DFT results

Compound, Symmetry, System, experiment, Theory, Remark, Volume per atom [Å³/atom]
wurtzite GaAs, P63mc, -, GaAs (F-43m): volume = 22.59 Å³/atom (diffraction), GFN1-xTB (tight binding), -, 24.1
BiFeTe₃, "Pm3̄m, cubic", -, -, LDA, doubtful, 25.0
hcp Cu, -, "(112̄0) biaxial strain, ε = +2%", unstrained Cu (Fm-3m): volume = 11.58 Å³/atom (diffraction), MACE-MPA-0 (machine-learned potential), -, 12.3
ordered Cd₀.₂Zn₀.₈S₀.₈Te₀.₂, "R3m, rhombohedral", -, -, PBEsol, -, 22.3
CNTi₂, "P3̄m1, trigonal", +1.5% [0001] uniaxial strain, -, PBE, -, 10.0
CoSiW, "Amm2, orthorhombic", -0.8% [010] uniaxial strain, -, PBE, -, 12.3
layered hexagonal NSc, -, -, NSc (Fm-3m): volume = 10.94 Å³/atom (diffraction), LDA, -, 12.8
Ru₆Si₄SrZr, "P6/mmm, hexagonal", at 2 GPa, -, MACE-MPA-0 (machine-learned potential), -, 16.2
CdPbSe₂, "P4mm, tetragonal", -, -, LDA, -, 25.9
Fe, "Fm3̄m, cubic", spin-paired calculation, Fe (Fm-3m): volume = 11.58 Å³/atom (diffraction), r2SCAN+rVV10, -, 9.9
ordered LiTa₀.₅Nb₀.₅O₃, "R3, rhombohedral", -, -, PET-MAD-S 1.6 (machine-learned potential), -, 10.5
rock-salt GeSe, -, -, GeSe (Pnma): volume = 22.57 Å³/atom (diffraction), r2SCAN, -, 22.1
Cd₃SSe₂, "I4̄m2, tetragonal", -, -, PBEsol, -, 27.0
AgCl₆Cs₂Y, "Fm3̄m, cubic", -, -, PBEsol, -, 29.5
orthorhombic LaO₄Ta, -, -, volume = 13.63 Å³/atom (diffraction), PBE, -, 14.1
wurtzite ZnO, P63mc, -0.8% uniaxial strain along [1-100], "unstrained ZnO (P63mc): volume = 11.90 Å³/atom (298 K, diffraction)", MACE-MPA-0 (machine-learned potential), -, 12.4
C₃Ta₂Ti, "P3̄m1, trigonal", -, -, PBE, -, 10.9
NNa₃, "P6₃/mmc, hexagonal", -, "NNa3 (Pm-3m): volume = 26.37 Å³/atom (293 K, diffraction)", CHGNet 0.3.0 (machine-learned potential), -, 16.9
wurtzite AlSb, -, -, AlSb (F-43m): volume = 28.86 Å³/atom (diffraction), PBEsol, -, 29.0
ordered Ga₀.₇₅Al₀.₂₅N, "P4̄3m, cubic", -, -, GFN1-xTB (tight binding), -, 12.8
ordered Ga₀.₅Al₀.₅Sb, "P3m1, trigonal", -, -, PBEsol, -, 29.7
monoclinic InSe, C2/m, -, -, PBE+D3(BJ), -, 25.9
W2AgNi, Pmmm, -, -, PBEsol, -, 14.5
ordered Na₀.₅Li₀.₅O₂, "P2/m, monoclinic", -, -, PBEsol, -, 10.8